DFT results

We ran r2SCAN+D3(BJ) on 1T-HfS2 (#164) (+2.4% uniaxial strain along [1-100]) (remark: without LO-TO splitting) and found that its top zone-centre optical mode is 333 1/cm. In the lab, unstrained HfS2 (P-3m1) shows a highest zone-centre phonon of 336 cm⁻¹ (single crystal, Raman scattering).
When Mg3RbCs2H9 (#166) (-2% uniaxial strain along [11-20]) is calculated with DFT-HSE06 (remark: without LO-TO splitting), the top zone-centre optical mode is 1274 1/cm.
When Zr3TaCN3 (#99) is calculated with PET-OMat-S (machine-learned potential) (remark: without LO-TO splitting), the top zone-centre optical mode is 594 1/cm.
We ran DFT-HSE06 on CdScNaCl6 (#143) (remark: without LO-TO splitting) and found that its top zone-centre optical mode is 305 1/cm.
We ran MACE-MPA-0 (machine-learned potential) on SnSe2 (#205) (remark: without LO-TO splitting) and found that its top zone-centre optical mode is 237 1/cm.
When Al7As2Sb5 (#160) (+1% uniaxial strain along [11-20]) is calculated with DFT-PBEsol (remark: without LO-TO splitting), the top zone-centre optical mode is 358 1/cm.
We ran PET-OMat-S (machine-learned potential) on ordered Hg0.5Zn0.5S (#8) (remark: without LO-TO splitting) and found that its top zone-centre optical mode is 303 1/cm.
When YRu2Ga2C (P4/mmm) is calculated with DFT-HSE06 (remark: without LO-TO splitting), the top zone-centre optical mode is 498 1/cm.
We ran DFT-PBEsol on CdNiBa2 (#160) (remark: without LO-TO splitting) and found that its top zone-centre optical mode is 160 1/cm.
We ran DFT-r2SCAN on VTiGe (#139) (+1% uniaxial strain along [100], other dimensions held) (remark: without LO-TO splitting) and found that its top zone-centre optical mode is 316 1/cm.
We ran DFT-PBEsol on ordered In1.5Ga0.5S1.5Se1.5 (#146) (-1% biaxial strain in the (0001) plane) (remark: without LO-TO splitting) and found that its top zone-centre optical mode is 289 1/cm.
When Mn2Sr2OTe2F2 (#139) (-1.5% uniaxial strain along [110]) is calculated with DFT-HSE06 (remark: without LO-TO splitting), the top zone-centre optical mode is 378 1/cm.
We ran DFT-PBEsol on ZnAu2Sc2Ag3 (#115) (remark: without LO-TO splitting) and found that its top zone-centre optical mode is 217 1/cm.
When CoGe2 (#64) (+0.75% biaxial strain in the (001) plane) is calculated with DFT-PBEsol (remark: without LO-TO splitting), the top zone-centre optical mode is 292 1/cm.
We ran PET-OMat-S (machine-learned potential) on ZnAg2Au (#123) (remark: without LO-TO splitting) and found that its top zone-centre optical mode is 161 1/cm.
When TiTaC (I41md) is calculated with DFT-PBEsol (remark: without LO-TO splitting), the top zone-centre optical mode is 734 1/cm.
When ordered Hg0.2Cd0.8Se0.2Te0.8 (#160) (+0.75% biaxial strain in the (0001) plane) is calculated with SevenNet-l3i5 (machine-learned potential) (remark: without LO-TO splitting), the top zone-centre optical mode is 164 1/cm.
When CaCuAl (P4/nmm) is calculated with DFT-HSE06 (remark: without LO-TO splitting), the top zone-centre optical mode is 272 1/cm.
When Al2ZnZr (#123) is calculated with optB88-vdW (remark: without LO-TO splitting), the top zone-centre optical mode is 321 1/cm.
We ran MACE-MPA-0 (machine-learned potential) on SnBaK2I6 (#146) (-1.6% uniaxial strain along [11-20]) (remark: without LO-TO splitting) and found that its top zone-centre optical mode is 105 1/cm.
We ran PET-OMAD-S (machine-learned potential) on Ge6SiC (#156) (-1.5% biaxial strain in the (0001) plane) (remark: without LO-TO splitting) and found that its top zone-centre optical mode is 617 1/cm.
When AlVO4 (Cmcm) is calculated with DFT-r2SCAN (remark: without LO-TO splitting), the top zone-centre optical mode is 990 1/cm.
When Au2Mn (#139) is calculated with HISS (remark: without LO-TO splitting), the top zone-centre optical mode is 176 1/cm.
We ran DFT-PBEsol on Zr2Tl (I4/mmm) (remark: without LO-TO splitting) and found that its top zone-centre optical mode is 190 1/cm.
We ran DFT-PBEsol on K2CsSbO4 (#121) (at 5 GPa) (remark: without LO-TO splitting) and found that its top zone-centre optical mode is 722 1/cm.
We ran N12 on ordered Cd0.6Hg0.4S0.8Te0.2 (#44) (at 2 GPa) (remark: without LO-TO splitting) and found that its top zone-centre optical mode is 282 1/cm.
We ran MACE-MPA-0 (machine-learned potential) on Pb3Sn2Se2Te3 (#160) (-2.4% uniaxial strain along [1-100]) (remark: without LO-TO splitting) and found that its top zone-centre optical mode is 153 1/cm.
When MoTa2N3 (#155) is calculated with DFT-PBEsol (remark: without LO-TO splitting), the top zone-centre optical mode is 576 1/cm.
We ran DFT-r2SCAN on BeZn3Se4 (P3m1) (remark: without LO-TO splitting) and found that its top zone-centre optical mode is 514 1/cm.
When CrVO4-type InPO4 is calculated with DFT-r2SCAN (remark: without LO-TO splitting), the top zone-centre optical mode is 1153 1/cm.
When SiC (#156) (-1.5% uniaxial strain along [11-20]) is calculated with DFT-PBEsol (remark: without LO-TO splitting), the top zone-centre optical mode is 928 1/cm. Experiment gives unstrained SiC (3-layer polytype, F-43m) a highest zone-centre phonon of 795 cm⁻¹ (Raman).
When NbRbSe3 (#36) (-1% biaxial strain in the (001) plane) is calculated with SevenNet-l3i5 (machine-learned potential) (remark: without LO-TO splitting), the top zone-centre optical mode is 298 1/cm.